DFT results

Crystal	Space group	Case	Theory	Remark	Calculated smallest valence-to-conduction band gap at the same k-point [eV]	measured
Cu2InScSe3S	P1	on the lattice of Cu2InAlSe3S	DFT (r2SCAN)	-	1.353	-
BaSO₃	No. 11	-	hybrid DFT (HSE06)	-	5.926	-
MgB2GeO6	R-3	-	hybrid DFT (HSE06)	-	6.781	-
Ba₂ZrGeO₆	No. 123	-	evGW@r²SCAN	-	4.314	-
ScInSe2	R-3m	-	hybrid DFT (HSE06)	-	1.333	-
Ti₄Pt₄Ge₃Si	No. 38	-	hybrid DFT (HSE06)	-	1.667	-
BSi₂P	No. 122	at 4 GPa	M06-SX	-	0.832	-
WSTe	P-3m1	-	GAM	-	1.519	-
VMnAl₂	No. 216	-3% uniaxial strain along [110]	optB86b-vdW	-	0.525	-
trigonal GeSb₄Te₇	-	-	hybrid DFT (HSE06)	-	0.554	-
trirutile-type MgTa₂O₆	-	-3% biaxial strain in the (001) plane	DFT (r2SCAN)	-	3.723	MgTa2O6 (P42/mnm): optical gap 4.28 eV (at an unstated temperature, from the absorption edge in transmission, on a single crystal)
Pb₅S₂Se₃	No. 139	-	DFT (r2SCAN)	-	0.643	-
MoSTe	No. 160	-	B1WC	-	2.151	-
HfZrO4	Pmn21	-	mBJ	-	4.294	-
ScNaTe2	P-421m	-	evGW@r²SCAN	-	2.227	-
MgZn2O3	I4/mmm	at 4.5 GPa	evGW@r²SCAN	doubtful: differences from other cells or methods may come from unequal k-meshes, smearings or other settings	5.593	MgZn2O3 (alloy, P63mc): band gap 3.99 eV (film, optical transmission)
Na₂Pd₃O₄	No. 71	-	hybrid DFT (HSE06)	-	1.968	-
LiYRhBi	F-43m	-	r²SCAN50	-	2.131	-
CdBe₂S₂Se	No. 44	+1.6% uniaxial strain along [100], other dimensions held	hybrid DFT (HSE06)	-	2.822	-
ScGa₄N₅	No. 119	on the lattice of ScAl4N5	B3PW91	-	4.020	-
CaZn3O4	P-43m	-	hybrid DFT (HSE06)	-	3.124	-
Ga₅AsSb₄	No. 119	-	DFT (r2SCAN)	-	0.314	GaAs0.2Sb0.8 (alloy, F-43m): band gap 0.68 eV (polycrystal, 300 K, optical)
C₅Si₃	No. 38	-	hybrid DFT (HSE06)	doubtful	0.679	-
ZnO	-	-1% biaxial strain in the (10-10) plane	DFT (LDA)	-	0.730	unstrained ZnO (P63mc): band gap 3.2 eV (bulk)
C₄F₁₂P₂	No. 2	-	r²SCAN+D4	-	4.413	-
α-GeTe	No. 160	+1.8% shear strain between [11-20] and [1-100]	HSEsol	-	1.074	-
Ti₂PtNiGe₂	No. 160	-	GW (G0W0 from r²SCAN)	-	1.588	-
Na₂MgCl₄	No. 65	-	hybrid DFT (HSE06)	-	6.673	-
MgZnO₂	No. 156	+1% biaxial strain in the (0001) plane	hybrid DFT (HSE06)	-	3.351	MgZnO2 (alloy, P63mc): band gap 4.5 eV (film)
BaCaZnBi₂	No. 36	+1.5% biaxial strain in the (001) plane	HSE12	-	0.583	-
CaZnO₂	No. 123	-	hybrid DFT (HSE06)	doubtful	1.412	-
NaGaI₄	No. 82	-	GW (G0W0 from r²SCAN)	-	5.520	-